Computed values

crystal & space group & system & method & remark & result & experiment \\
\hline
Cd4ZnS5 & - & (010) film, about 10 Å thick ({110} on the underlying cubic axes) & HSE06 & - & ionization energy 6.59 eV & - \\
MnCd$_4$S$_4$Se & I$\bar{4}$ & (1 0 0) face, 18.3 Å thin film & HSE06 & - & calculated band gap 1.58 eV & - \\
AlGa$_2$P$_3$ & Pm & neutral gallium vacancy (site 4 of 4), 24 atoms/cell & LDA & - & calculated widest gap near the Fermi level 1.069 eV; calculated gap between filled and empty levels 0.000 eV & - \\
Au2Ag3Zn6 & C2/m & (100) surface, 12.5 Å film & GAM & doubtful: it includes the strain energy of another functional's geometry & surface energy 0.55 J/m2 & - \\
Ni$_2$KTe$_2$ & Fmmm & - & r²SCAN & - & calculated band gap 0.00 eV & - \\
Al$_2$CuSe$_4$ & P$\bar{4}$2m & neutral aluminum vacancy, 28 atoms/cell & r²SCAN+SOC & doubtful: the average over energy may be far from the value at the Fermi level itself, and can even change the other way & density of states within about 0.4 eV of the Fermi level 0.438 states/eV per atom & - \\
MnScGe & I4/mmm & (0 0 1) face, 20.1 Å thin film & LDA & - & density of states within about 0.2 eV of the Fermi level 0.883 states/eV per atom; spin polarisation near the Fermi level -28.40 %; largest spin moment on one atom 1.618 μB & - \\
PbO & I4/m & lithium substitutional on lead, 1 out of 12 & r²SCAN & doubtful: it includes the strain energy of another functional's geometry & substitution energy -0.16 eV & - \\
alpha-SnSe & Pnma & sheet, 3 layers & r²SCAN+rVV10 & - & electron affinity 3.59 eV & SnSe (orthorhombic (GeS-type, Pnma)): electron affinity 4.03 eV ((100) face, photoemission plus optical absorption) \\
orthorhombic VBaS$_3$ & - & (1 1 0) face, 23.0 Å thin film & HISS & doubtful & ionization energy 4.66 eV & - \\
BiSeBr & P6$_3$mc & atomically thin sheet, 3 layers thick & r²SCAN+D3(BJ) & doubtful & electron affinity 5.57 eV & - \\
Sr$_7$Ba$_2$ & P$\bar{3}$m1 & - & PBEsol & without LO-TO splitting & top optical phonon 99 cm-1 & - \\
monoclinic ZnAs$_2$ & - & (0 0 1) face, 7.8 Å thin film & optB88-vdW & doubtful: it includes the strain energy of another functional's geometry & surface energy 0.69 J/m2 & - \\
Zr$_2$HfAl$_4$C$_6$ & R$\bar{3}$m & neutral carbon vacancy (next to 3 Al and 3 Zr), 52 atoms per supercell, pure elements as reference & optPBE-vdW & doubtful: it includes the strain energy of another functional's geometry & defect formation energy 1.17 eV & - \\
CaMgPt2Al2 & P-3m1 & (10-10) surface, 11.4 Å film & MS-B86bl & doubtful: it includes the strain energy of another functional's geometry & surface energy 1.67 J/m2 & - \\
Sc5S2 & C2/c & (001) surface, 9.3 Å film & PBEsol & - & density of states within about 0.2 eV of the Fermi level 1.317 states/eV per atom & - \\